{"formula": "orthorhombic HfTi3O8", "sg": "C222", "xc": "LAK", "remark": "doubtful: it includes the strain energy of another functional's geometry", "formation energy per atom [eV/atom]": -3.53}
{"formula": "monoclinic WMoS2Se2", "sg": "Pm", "xc": "PBE+D3(BJ)", "formation energy per atom [eV/atom]": -0.80}
{"formula": "tetragonal LuGaN2", "sg": "P4/mmm", "xc": "PET-MAD-S 1.6 (machine-learned potential)", "formation energy per atom [eV/atom]": -1.04}
{"formula": "tetragonal TaNb2N3", "sg": "I4/mmm", "xc": "PET-OMat-S (machine-learned potential)", "formation energy per atom [eV/atom]": -0.94}
{"formula": "rhombohedral YAgOSe", "sg": "R3m", "xc": "GGA-PBEsol", "formation energy per atom [eV/atom]": -1.66}
{"formula": "cubic Hf3SiO8", "sg": "P-43m", "xc": "revPBE", "formation energy per atom [eV/atom]": -3.10}
{"formula": "Sb2FeGaO6", "sg": "R3", "xc": "GGA-PBE", "remark": "doubtful: it includes the strain energy of another functional's geometry", "formation energy per atom [eV/atom]": -1.20}
{"formula": "CsSmMnSe4", "sg": "P212121", "xc": "GGA-PBE", "formation energy per atom [eV/atom]": -1.39}
{"formula": "CdRuPAs", "sg": "R3m", "xc": "LDA", "remark": "doubtful: it includes the strain energy of another functional's geometry", "formation energy per atom [eV/atom]": 0.14}
{"formula": "rhombohedral Ga2Hf3C4P", "sg": "R3m", "xc": "GGA-PBEsol", "formation energy per atom [eV/atom]": -0.22}
{"formula": "trigonal Cs2ZrWCl6", "sg": "P-3m1", "xc": "r²SCAN", "remark": "doubtful: it includes the strain energy of another functional's geometry", "formation energy per atom [eV/atom]": -1.57}
{"formula": "GaAl6As7", "sg": "R3m", "xc": "PET-MAD-S 1.6 (machine-learned potential)", "formation energy per atom [eV/atom]": -0.59}
{"formula": "monoclinic CsRbBr8", "sg": "Pc", "xc": "PET-OMat-S (machine-learned potential)", "formation energy per atom [eV/atom]": -0.96}
{"formula": "TiCu", "sg": "P63/mmc", "xc": "rVV10", "formation energy per atom [eV/atom]": 0.34, "lab value": "TiCu (P4/nmm): formation enthalpy -22.25 kJ/mol (calorimetry)"}
{"formula": "orthorhombic PdAuSn4Sb4", "sg": "C222", "xc": "GGA-PBEsol", "formation energy per atom [eV/atom]": -0.11}
{"formula": "orthorhombic BaAl2HfO6", "sg": "Imm2", "xc": "GGA-PBEsol", "formation energy per atom [eV/atom]": -3.09}